PET-OMat-S+D3(BJ) (machine-learned potential) run on C₆H₈O₂ (space group C2/c) finished: volume per atom = 8.8 Å3/atom; vs measured: volume = 9.31 Å³/atom (150 K, diffraction)
r²SCAN+D3(BJ) run on Zn3Bi2S2Cl8 (space group C2/m) finished: volume per atom = 23.6 Å3/atom